First-principles data

rhombohedral MgSnN2 in R3m, no. 160, (11-20) plane strained biaxially by +1%
functional: PET-MAD-S 1.6 (machine-learned potential)
lowest optical-branch frequency at the BZ center (negative for an imaginary mode): 135.3 cm⁻¹

DyNi4B in P6/mmm
functional: DFT (PBE)
heat of formation: -0.5 eV atom⁻¹

orthorhombic Ti2Nb2CN3 in Pmmm, no. 47
functional: optB88-vdW
remark: doubtful: it includes the strain energy of another functional's geometry
heat of formation: -1.5 eV atom⁻¹

trigonal ReRu in P3m1, no. 156
functional: MACE-MPA-0 (machine-learned potential)
mean atomic volume: 14 Å^3/atom

hexagonal InScAsI in P-6m2, no. 187, with the lattice vectors of InGaAsI
functional: DFT-LDA
remark: doubtful: it relaxed to a cell whose proportions differ from the given one's by over 8%
density of states within about 0.2 eV of the Fermi energy: 0.501 states/eV per atom

orthorhombic FePtPdNi in Pmm2, no. 25, (001) plane strained biaxially by +3.6%
functional: DFT (PBE)
mean atomic volume: 14 Å^3/atom

tetragonal WTaGe2Si2 in P4/mmm, no. 123
functional: DFT-LDA
remark: doubtful: it includes the strain energy of another functional's geometry
heat of formation: -0.3 eV atom⁻¹

monoclinic TaMo3S5Te3 in Pm, no. 6, (001) plane strained biaxially by -2.4%
functional: optB88-vdW
density of states within about 0.4 eV of the Fermi energy: 0.281 states/eV per atom

GaTe, sheet, uniaxially strained in-plane by +6%, normal to a shortest lattice vector, remaining dimensions unchanged
functional: PW91
CBM depth below vacuum: 4.4 eV

triclinic YInGeSiO7 in P1, no. 1, (001) plane strained biaxially by +1%
functional: DFT (PBE)
mean atomic volume: 14 Å^3/atom

GeBr2, sheet
functional: revPBE
remark: without LO-TO splitting
highest optical phonon frequency at Γ: 196 cm⁻¹

trigonal SnSi3 in P3m1, no. 156
functional: r2SCAN meta-GGA
remark: doubtful: the gap is so narrow that the bands may be crossed or inverted
computed minimum direct band gap: 0.376 eV

tetragonal ThGe2 in I41/amd, no. 141, (001) plane strained biaxially by -2.25%
functional: DFT (PBEsol)
density of states within about 0.2 eV of the Fermi energy: 0.469 states/eV per atom
strain energy per atom: 9.681 meV/atom
mean biaxial stress (tension positive): -3.366 GPa

FePtNi6 in Pmm2, +1% biaxial strain in the (001) plane
functional: DFT (PBEsol)
mean atomic volume: 11 Å^3/atom

tetragonal WB, (001) plane strained biaxially by -3%
functional: DFT-LDA
strain perpendicular to the (001) plane: 2.894 %

tetragonal MoNi in P4/mmm, no. 123
functional: MACE-MPA-0 (machine-learned potential)
remark: without LO-TO splitting
highest optical phonon frequency at Γ: 239 cm⁻¹

orthorhombic BiSbTe3 in Immm, no. 71
functional: DFT-LDA
heat of formation: -0.1 eV atom⁻¹

cubic SrHfO3 in Pm-3m, no. 221
functional: MACE-MPA-0 (machine-learned potential)
relative total energy (Cmcm phase taken as zero): 30.32 meV/atom

GeSnI4, sheet, biaxially strained in plane by +0.75%
functional: DFT (PBE)
computed minimum direct band gap: 2.346 eV

trigonal Ga3Al3P5As in P3m1, no. 156, (0001) plane strained biaxially by -0.5%
functional: DFT (PBEsol)
cell length a: 3.851 Å
cell parameter along the c axis: 19.18 Å
mass density: 3.506 g/cm³
average nearest-neighbor distance ⟨dNN⟩: 2.365 Å
minimum first-shell distance around Al: 2.361 Å
largest Al–ligand distance in the first coordination shell: 2.401 Å

orthorhombic CSi7 in Amm2, no. 38, under uniaxial strain of +1% in the [010] direction
functional: PET-OMat-S (machine-learned potential)
strain energy per atom: 1.050 meV/atom
uniaxial stress (+ tensile, − compressive): 1.909 GPa

B2 TiRu, (001) plane strained biaxially by -0.8%
functional: r2SCAN meta-GGA
mean atomic volume: 14 Å^3/atom
experimental value: unstrained TiRu (Pm-3m): volume = 14.47 Å³/atom (diffraction)

Ta3VC2N2 in P3m1
functional: PET-OMAD-S (machine-learned potential)
elastic constant C44: 155.1 GPa
polycrystalline Poisson's ratio ν (Hill average): 0.254
vL (polycrystal): 6.396 km s⁻¹
isotropic aggregate VS: 3.675 km s⁻¹
Debye temperature ΘD from the average sound velocity: 556.3 K

trigonal Zr2SeTe3 in P3m1, no. 156
functional: PBE+D3(BJ)
heat of formation: -1.0 eV atom⁻¹